DFT results

formula & symmetry & system & method & remark & result & observed \\
\hline
W2SnTe3SSe2 & - & sheet & MACE-MPA-0 (machine-learned potential) & - & ΔE_mix vs. isostructural 2D W2SnS4Se2 and 2D W2SnTe4Se2 29.48 meV atom⁻¹ & - \\
Pt2NiAg & R-3m & (11-20) surface, 8.2 Å film & DFT (r2SCAN) & - & specific surface energy 1.9 J/m2 & - \\
NiPt3Ag5 & Imm2 & - & DFT (r2SCAN) & - & mean separation ⟨d⟩ between platinum and its 12 closest neighbors 2.795 Å & - \\
Zr6MnIn2 & P-62m & - & PET-OMat-S (machine-learned potential) & - & ΔE_f -0.2 eV per atom & - \\
GaMn8Ti3 & P3m1 & Zr-on-Ti substitution (next to 12 Mn and 4 Ti), site fraction 1/9 & DFT-PBEsol & - & substitution energy E_sub 0.5 eV & - \\
Pd8AuZn2 & Immm & Cd substituting for Zn, 1 in 6 & PET-OMat-S (machine-learned potential) & - & substitution energy E_sub 0.7 eV & - \\
TiZrHfTe6 & Cm & - & HSE06+D3(BJ) & - & average DOS within approximately ±0.2 eV of the Fermi level 0.187 states/eV per atom & - \\
Pt4ThLaSi4 & Cmmm & - & MS0 & doubtful: it relaxed to a cell whose proportions differ from the given one's by over 8% & ΔE_f -1.0 eV per atom & - \\
Ag3Te2 & P-42_1m & (0 0 1) surface plane, 10.2 Å thick film & DFT-PBEsol & - & average DOS within approximately ±0.2 eV of the Fermi level 0.605 states/eV per atom & - \\
Co2GaGe2 & P-3m1 & (0001) surface, 9.4 Å film & r²SCAN+rVV10 & doubtful: it includes the strain energy of another functional's geometry & specific surface energy 1.4 J/m2 & - \\
Pt9ZrMg2 & P4/mmm & Zn-on-Pt substitution (site 1 of 4), site fraction 1/18 & DFT (r2SCAN) & - & average DOS within approximately ±0.4 eV of the Fermi level 0.577 states/eV per atom & - \\
ordered Fe5Ga0.5Al2.5 & C2 & neutral Fe-on-Al antisite (next to 10 Fe), 32-atom supercell & DFT-PBEsol & - & average DOS within approximately ±0.4 eV of the Fermi level 0.790 states/eV per atom; electron spin polarization in an energy window around E_F -28.65 %; total magnetic moment per cell 41.42 Bohr magnetons; largest on-site spin moment 2.357 Bohr magnetons & - \\
BiY2O2 & I4/mmm & In-on-Bi substitution, doped with 20% indium & DFT (r2SCAN) & - & a-axis length 3.848 Å; lattice parameter c 13.75 Å; mean distance between the dopant and its 20 nearest neighbours 3.773 Å; volume change per atom 0.846 % & - \\
Sn2CdPbTe4 & P2/m & neutral Cd vacancy, 32-atom supercell & DFT (r2SCAN) & - & mean outward relaxation of the nearest neighbours around the defect 0.082 Å; largest atomic shift in the host crystal 0.237 Å & - \\
Sr5Se4Te & I4/m & Sb substituting for Se, 1 in 16 & DD-r²SCANH & doubtful & computed largest energy gap near the Fermi level 1.598 eV & - \\
Cu2Y2O5 & C2/m & - & HISS & - & computed bandgap 0.0 eV & - \\
ordered Hg0.4Zn0.6S & Imm2 & - & PET-OMat-S+D3(BJ) (machine-learned potential) & - & atomic volume 22 Å³/atom & - \\
TaTi2Ge2 & P4/mbm & (1 0 0) surface plane, 10.2 Å thick film & r²SCAN+D3(BJ)-ATM & - & workfunction 4.2 eV & - \\
Hg2Zn2S3Te & P3m1 & (11-20) surface, 10.1 Å film & DFT (r2SCAN) & - & ionization energy 5.2 eV & - \\
Ga2LaSr & P2_1/m & - & DFT-PBEsol & - & ΔE_f -0.5 eV per atom & - \\
LuPb2 & I4/mmm & - & DFT-PBEsol & - & atomic volume 27 Å³/atom & volume 30.03 Å³/atom (diffraction) \\
MgZn3Se4 & I-42m & Hg substituting for Zn (site 1 of 2), 1 in 12 & DFT (r2SCAN) & - & a-axis length 5.761 Å; lattice parameter c 11.56 Å; mean distance between the dopant and its 4 nearest neighbours 2.643 Å; volume change per atom 1.616 % & - \\
Ga2AsSb & P21 & (001) surface, 10.9 Å film & HISS+SOC & - & computed bandgap 0.0 eV & bulk GaAs0.5Sb0.5 (alloy, F-43m): band gap 0.81 eV \\
ZnCo4 & I4/m & (1 1 0) surface plane, 7.8 Å thick film & DFT (r2SCAN) & - & average DOS within approximately ±0.2 eV of the Fermi level 0.735 states/eV per atom; electron spin polarization in an energy window around E_F -61.17 %; largest on-site spin moment 2.079 Bohr magnetons & - \\